Computed values

Formula	Symmetry	Case	Method	Volume per atom [Å^3/atom]	observed
Nb2Pt	I4/mcm, no. 140	at 12 GPa	HSE	16.7	-
Ir2Au	Fd-3m, no. 227	-	HSE	16.3	-
NaLi3Sr2Te4	Cm	-	DFT-LDA	28.3	-
Sb2Te3	Cm	-	rVV10	34.6	Sb2Te3 (R-3m): volume 31.24 Å³/atom (diffraction)